Computed values

When wurtzite InN is calculated with GGA-PBEsol, the average volume per atom is 15.5 Å3/atom. When InN (P63mc) is measured, the volume is 15.39 Å³/atom (diffraction).